{"formula": "Al7As5Sb2", "sg": "R3m", "case": "at 6 GPa", "xc": "HSE06", "volume [Å³ per atom]": 22.9}
{"formula": "YK2O6I", "sg": "Fm-3m, no. 225", "case": "(001) plane strained biaxially by +2%", "xc": "LDA", "energy relative to the unstrained cell [meV/atom]": 10.39, "mean in-plane stress, positive in tension [GPa]": 5.708}
{"formula": "Te2O3F2", "sg": "P-1, no. 2", "case": "(001) plane strained biaxially by -1%", "xc": "r²SCAN+D4", "energy relative to the unstrained cell [meV/atom]": 0.682, "mean in-plane stress, positive in tension [GPa]": -0.777}
{"formula": "Ag2BeGeS4", "sg": "I-4, no. 82", "case": "under +3.38% shear between [110] and [001]", "xc": "PBEsol", "calculated smallest direct gap [eV]": 1.324}
{"formula": "AlGa3NP3", "sg": "Pmm2, no. 25", "xc": "PBEsol", "longitudinal speed of sound in a polycrystal [km/s]": 6.564, "transverse speed of sound in a polycrystal [km/s]": 3.704, "elastic Debye temperature [K]": 470.7}
{"formula": "Cd2K2OSe2", "sg": "C2/m, no. 12", "case": "under biaxial strain of +3% in the (010) plane, other dimensions fixed", "xc": "GW (G0W0@r²SCAN)", "calculated smallest direct gap [eV]": 2.431}
{"formula": "ZrSc2Te4", "sg": "Cmmm, no. 65", "xc": "PBEsol", "elastic Debye temperature [K]": 260.6}
{"formula": "Ag2LaKI6", "sg": "R3, no. 146", "xc": "PBEsol+D3(BJ)", "mean electron effective mass [electron masses]": 0.42}
{"formula": "GaAlB2N4", "sg": "Pm", "case": "-3% biaxial strain in the (010) plane", "xc": "LDA", "energy relative to the unstrained cell [meV/atom]": 33.36, "mean in-plane stress, positive in tension [GPa]": -22.45}
{"formula": "TiMo7", "sg": "P4/mmm", "case": "-2% biaxial strain in the (001) plane", "xc": "r²SCAN+rVV10", "volume [Å³ per atom]": 15.1}
{"formula": "Sc2S2Se", "sg": "Immm, no. 71", "case": "+1% [001] uniaxial strain", "xc": "HSE06", "calculated band gap [eV]": 2.15}
{"formula": "In2SSe2", "sg": "Imm2, no. 44", "xc": "PBEsol", "remark": "doubtful", "hole mass (harmonic mean over directions) [m_e]": 1.100}
{"formula": "Mo2V", "sg": "I4/mmm, no. 139", "xc": "SCAN+rVV10", "density of states within about 0.2 eV of the Fermi level [states/eV per atom]": 0.489, "mean Fermi velocity [10⁵ m/s]": 7.133}
{"formula": "Al2Ag2Mg", "sg": "C2/m, no. 12", "case": "at a pressure of 4.5 GPa", "xc": "PBEsol", "lowest optical phonon at the zone centre (negative if imaginary) [cm⁻¹]": 69.67}
{"formula": "Pb2MgI6", "sg": "C2/m, no. 12", "case": "+1.5% [010] uniaxial strain", "xc": "HSE06+D3(BJ)", "lowest optical phonon at the zone centre (negative if imaginary) [cm⁻¹]": 11.60}
{"formula": "Nb2CuSb3", "sg": "P-4m2, no. 115", "case": "-1.5% [001] uniaxial strain", "xc": "PET-MAD-S 1.6 (machine-learned potential)", "remark": "without LO-TO splitting", "highest zone-center phonon frequency [cm⁻¹]": 222}
{"formula": "Ga2IrRu", "sg": "P4/mmm, no. 123", "xc": "HSE06", "remark": "doubtful", "mean Fermi velocity [10⁵ m/s]": 11.22}
{"formula": "ScGe2SbSe5", "sg": "Cm", "xc": "PBEsol", "lowest optical phonon at the zone centre (negative if imaginary) [cm⁻¹]": 31.20}
{"formula": "SrO2 (strontium peroxide)", "sg": "Cmcm, no. 63", "xc": "PBEsol", "remark": "without LO-TO splitting", "highest zone-center phonon frequency [cm⁻¹]": 898, "experiment": "SrO2 (I4/mmm): highest zone-centre phonon 865 cm⁻¹ (powder, Raman)"}
{"formula": "Al2NiMo", "sg": "Fm-3m, no. 225", "case": "under biaxial strain of +3% in the (001) plane, other dimensions fixed", "xc": "EAM (force field)", "energy relative to the unstrained cell [meV/atom]": 12.96, "mean in-plane stress, positive in tension [GPa]": 4.210}
{"formula": "PbHgCu2S4", "sg": "I-42m, no. 121", "case": "at a pressure of 4 GPa", "xc": "SevenNet-0 (machine-learned potential)", "lowest optical phonon at the zone centre (negative if imaginary) [cm⁻¹]": 33.84}
{"formula": "Ti2GaGe3", "sg": "Amm2", "case": "+0.8% biaxial strain in the (001) plane", "xc": "r²SCAN+SOC", "density of states within about 0.2 eV of the Fermi level [states/eV per atom]": 0.313, "energy relative to the unstrained cell [meV/atom]": 1.896, "mean in-plane stress, positive in tension [GPa]": 2.313}
{"formula": "InGaNBi", "sg": "Pm, no. 6", "xc": "rev-vdW-DF2", "density of states within about 0.2 eV of the Fermi level [states/eV per atom]": 0.215}
{"formula": "AlCdAsSe", "sg": "R3m, no. 160", "xc": "PBEsol on HSE06 bands+SOC", "electron mobility at 300 K (mean over directions) [cm²/(V s)]": 1243, "electron mobility at 300 K (in the basal plane) [cm²/(V s)]": 1198, "electron mobility at 300 K (along c) [cm²/(V s)]": 1335, "hole mobility at 300 K (mean over directions) [cm²/(V s)]": 140.8, "hole mobility at 300 K (in the basal plane) [cm²/(V s)]": 180.1, "hole mobility at 300 K (along c) [cm²/(V s)]": 62.19}
{"formula": "Ta3Mo4", "sg": "R-3m", "xc": "PBEsol", "formation energy [eV per atom]": -0.19}
{"formula": "ordered Ta0.5Nb0.5Au5", "sg": "C2/m, no. 12", "xc": "WC", "density of states within about 0.4 eV of the Fermi level [states/eV per atom]": 0.701}
{"formula": "In3AlAs2Bi2", "sg": "P3m1, no. 156", "xc": "r2SCAN", "volume [Å³ per atom]": 31.7}
{"formula": "Zn2MgF6", "sg": "P-31m, no. 162", "xc": "DD-RSH-CAM", "calculated band gap [eV]": 11.65}
{"formula": "ReK2RbO4", "sg": "I-4, no. 82", "case": "(001) plane strained biaxially by +1.6%", "xc": "HSE06", "calculated smallest direct gap [eV]": 3.475, "energy relative to the unstrained cell [meV/atom]": 1.949, "mean in-plane stress, positive in tension [GPa]": 0.949}
{"formula": "Rh2Ni", "sg": "Immm, no. 71", "xc": "MACE-MPA-0 (machine-learned potential)", "lowest optical phonon at the zone centre (negative if imaginary) [cm⁻¹]": 130.6}
{"formula": "AuScS2", "sg": "R3m, no. 160", "xc": "HSE06", "volume [Å³ per atom]": 20.7}
{"formula": "Ti2BN", "sg": "Cmcm, no. 63", "case": "under +1.5% shear between [100] and [010]", "xc": "r2SCAN", "density of states within about 0.2 eV of the Fermi level [states/eV per atom]": 0.349, "energy relative to the unstrained cell [meV/atom]": 0.984, "shear stress [GPa]": 2.159}